{"compound": "RhPb2", "space_group": "Fm-3m", "method": "PET-OMAD-S (machine-learned potential)", "remark": "without LO-TO splitting", "top optical phonon [cm-1]": 124}
{"compound": "TaW5Ti2", "space_group": "I4/mmm", "method": "EAM (force field)", "remark": "without LO-TO splitting", "top optical phonon [cm-1]": 294}
{"compound": "HfNbC2", "space_group": "R3m", "method": "HSE06", "remark": "without LO-TO splitting", "top optical phonon [cm-1]": 707}
{"compound": "Sc2Ag3", "space_group": "I4/mmm", "system": "under 10 GPa", "method": "HSE06", "remark": "without LO-TO splitting", "top optical phonon [cm-1]": 269}
{"compound": "BeAg2GeS4", "space_group": "I-4", "system": "+1.12% [110]/[001] shear strain", "method": "GGA-PBEsol", "remark": "without LO-TO splitting", "top optical phonon [cm-1]": 527}
{"compound": "CaZn3In", "space_group": "I4mm", "system": "at the lattice parameters of BaZn3In", "method": "SevenNet-l3i5 (machine-learned potential)", "remark": "without LO-TO splitting", "top optical phonon [cm-1]": 127}
{"compound": "ZrMoSe3Te", "space_group": "P3m1", "method": "rVV10", "remark": "without LO-TO splitting", "top optical phonon [cm-1]": 305}
{"compound": "MnRh2Ga", "space_group": "Fm-3m", "system": "+1.5% strain along the [001] axis, no transverse cell relaxation", "method": "HSE06", "remark": "without LO-TO splitting", "top optical phonon [cm-1]": 241}
{"compound": "AlGaNP", "space_group": "P1", "system": "+2.25% strain along the [100] axis, no transverse cell relaxation", "method": "r²SCAN", "remark": "without LO-TO splitting", "top optical phonon [cm-1]": 665}
{"compound": "delta′-Ti2N", "system": "(001) plane strained biaxially by +2%", "method": "LDA", "remark": "without LO-TO splitting", "top optical phonon [cm-1]": 680}
{"compound": "W2Ni", "space_group": "Cmmm", "method": "HSE06", "remark": "without LO-TO splitting", "top optical phonon [cm-1]": 228}
{"compound": "tetragonal SrRuO3", "space_group": "I4/mcm", "method": "r²SCAN", "remark": "without LO-TO splitting", "top optical phonon [cm-1]": 644}
{"compound": "CdHg3TeSe3", "space_group": "Cm", "method": "Stillinger-Weber (force field)", "remark": "without LO-TO splitting", "top optical phonon [cm-1]": 230}
{"compound": "Ga2Se2Te", "space_group": "R3m", "system": "on the lattice of Sb2Se2Te", "method": "r2SCAN+rVV10", "remark": "without LO-TO splitting", "top optical phonon [cm-1]": 192}
{"compound": "RbCsMgBrCl3", "space_group": "I4mm", "system": "+3% biaxial strain in the (001) plane", "method": "r²SCAN", "remark": "without LO-TO splitting", "top optical phonon [cm-1]": 284}
{"compound": "Hf2NbIrO8", "space_group": "Cmm2", "method": "PET-MAD-S 1.6 (machine-learned potential)", "remark": "without LO-TO splitting", "top optical phonon [cm-1]": 764}
{"compound": "Al5P2As3", "space_group": "I-4m2", "method": "GGA-PBEsol", "remark": "without LO-TO splitting", "top optical phonon [cm-1]": 439}
{"compound": "Be3CdS3Se", "space_group": "R3m", "method": "GGA-PBEsol", "remark": "without LO-TO splitting", "top optical phonon [cm-1]": 617}
{"compound": "TaP", "space_group": "I41md", "system": "(001) plane strained biaxially by -1.6%", "method": "vdW-DF2", "remark": "without LO-TO splitting", "top optical phonon [cm-1]": 386, "observed": "unstrained TaP (I41md): highest zone-centre phonon = 411 cm⁻¹ (single crystal, Raman at room temperature)"}
{"compound": "BaSrPt2O6", "space_group": "Amm2", "method": "MACE-MPA-0 (machine-learned potential)", "remark": "without LO-TO splitting", "top optical phonon [cm-1]": 509}
{"compound": "SrAuCuGe2", "space_group": "I-4m2", "system": "+2.25% biaxial strain in the (001) plane", "method": "GGA-PBEsol", "remark": "without LO-TO splitting", "top optical phonon [cm-1]": 213}
{"compound": "Rb2CuBi", "space_group": "Cmcm", "method": "GGA-PBEsol", "remark": "without LO-TO splitting", "top optical phonon [cm-1]": 219}
{"compound": "ZnTlAlS4", "space_group": "I-4", "method": "PET-OMAD-S (machine-learned potential)", "remark": "without LO-TO splitting", "top optical phonon [cm-1]": 427}
{"compound": "rutile VO2", "space_group": "P42/mnm", "system": "+0.75% biaxial strain in the (110) plane", "method": "GGA-PBEsol", "remark": "without LO-TO splitting", "top optical phonon [cm-1]": 683, "observed": "unstrained VO2 (low-temperature phase, P21/c): highest zone-centre phonon = 710 cm⁻¹ (infrared-active, E perpendicular to a_m, infrared spectroscopy)"}
{"compound": "GaAl5SbAs5", "space_group": "P3m1", "method": "SevenNet-l3i5 (machine-learned potential)", "remark": "without LO-TO splitting", "top optical phonon [cm-1]": 353}
{"compound": "In3Ga3As2Sb4", "space_group": "P3m1", "system": "at the lattice parameters of In3Al3As2Sb4", "method": "SevenNet-l3i5 (machine-learned potential)", "remark": "without LO-TO splitting", "top optical phonon [cm-1]": 201}
{"compound": "YCd2AsO6", "space_group": "R3", "method": "GGA-PBEsol", "remark": "without LO-TO splitting", "top optical phonon [cm-1]": 716}
{"compound": "BaMg4Ga2Si", "space_group": "P4/mmm", "method": "GGA-PBEsol", "remark": "without LO-TO splitting", "top optical phonon [cm-1]": 282}
{"compound": "Ti2ZnSn", "space_group": "I-4m2", "method": "GGA-PBEsol", "remark": "without LO-TO splitting", "top optical phonon [cm-1]": 278}
{"compound": "PtPdSi4", "space_group": "P4/mmm", "system": "at 15 GPa", "method": "r²SCAN", "remark": "without LO-TO splitting", "top optical phonon [cm-1]": 476}
{"compound": "BaEu4Y", "space_group": "P4/mmm", "method": "r²SCAN", "remark": "doubtful: it relaxed to a cell whose proportions differ from the given one's by over 8%; without LO-TO splitting", "top optical phonon [cm-1]": 106}
{"compound": "RbScO2", "space_group": "P63/mmc", "method": "HSE06", "remark": "without LO-TO splitting", "top optical phonon [cm-1]": 611}